Simulation summary

HSE06@PBE predicts that wurtzite ZnO in P63mc (-1% uniaxial strain along [11-20]) has a theoretical Eg of 2.4 eV. Experiment gives unstrained ZnO (P63mc) a band gap of 3.2 eV (300 K).
rev-vdW-DF2 gives CdGe3Cu2O6 in P4mm a theoretical Eg of 0.0 eV.
r²SCAN+rVV10 gives ordered Ge0.875Sn0.125 in P3m1 (biaxial ε∥ = +3%, (0001) plane) a theoretical Eg of 0.0 eV. When Ge0.875Sn0.125 (alloy, Fd-3m) is measured, the band gap is 0.44 eV (film, 295 K, micro-photoluminescence peak of the direct band-edge emission).
PBEsol+D3(BJ) predicts that ordered Ga0.5Al0.5N in P3m1 (+2% equibiaxial strain in (0001), other strain components zero) has a theoretical Eg of 2.6 eV.
LDA gives WMoN2Br2 in P-6m2 (at 5 GPa) a theoretical Eg of 0.0 eV.
rev-vdW-DF2 gives Bi2Mg2Ba in P-3m1 a theoretical Eg of 0.3 eV.
rev-vdW-DF2 gives ordered W0.5Mo0.5Te2 in P-6m2 (pressure: 2 GPa) a theoretical Eg of 0.6 eV.
HSE06 gives TaCu3Se2S2 in Cmm2 a theoretical Eg of 2.6 eV.
PBEsol predicts that CuLiCl2 in P4/mmm has a theoretical Eg of 0.4 eV.
PBEsol+U predicts that CaMnF4 in I4/mcm has a theoretical Eg of 3.6 eV.
GFN1-xTB (tight binding) predicts that 2H graphite (C) ([1-100], [11-20] shear strain component = +1.12%) has a theoretical Eg of 0.0 eV. Measurements on unstrained C (graphite, P63/mmc) find a band gap of 0.0 eV (0 K).
LDA predicts that ordered MoS0.5SeTe0.5 in P3m1 has a theoretical Eg of 0.4 eV.
PBE predicts that Ag2AuPd in Pmm2 has a theoretical Eg of 0.0 eV.
TPSS gives NbTi2Ge6 in C222 (biaxial ε∥ = -2%, (010) plane) a theoretical Eg of 0.0 eV.
GFN1-xTB (tight binding) gives W3SnS5Se3 in P3m1 (-1.5% uniaxial strain along [11-20]) (remark: doubtful: it relaxed to a cell whose proportions differ from the given one's by over 8%) a theoretical Eg of 0.0 eV.
rSCAN predicts that Al2B4N5As in P3m1 has a theoretical Eg of 0.0 eV.
PBE0@PBE gives SnHfO4 in P-4m2 a theoretical Eg of 4.1 eV.
HSE06 gives Ga3AlAs4 in Amm2 a theoretical Eg of 1.4 eV. Measurements on Ga0.75Al0.25As (alloy, F-43m) find a band gap of 1.81 eV (film, 300 K, direct, reflectivity).
LDA gives ordered In0.75Ga0.25N in Pm (remark: doubtful: the gap is so narrow that the bands may be crossed or inverted) a theoretical Eg of 0.1 eV.
mBJ predicts that Al3Ga2InN6 in Cm (uniaxially strained by +3% along [100]) has a theoretical Eg of 3.4 eV.
HSE06@PBE gives ordered Ge0.1Si0.9 in Imm2 ([100], [001] shear strain component = +4.5%) a theoretical Eg of 0.8 eV.
PBEsol gives Ga6AlScO12 in P1 a theoretical Eg of 2.4 eV.
PBE gives ordered K0.5Na0.5Fe2As2 in Cmmm (FM) a theoretical Eg of 0.0 eV.
PBEsol gives an atomically thin sheet of AsP a theoretical Eg of 0.5 eV.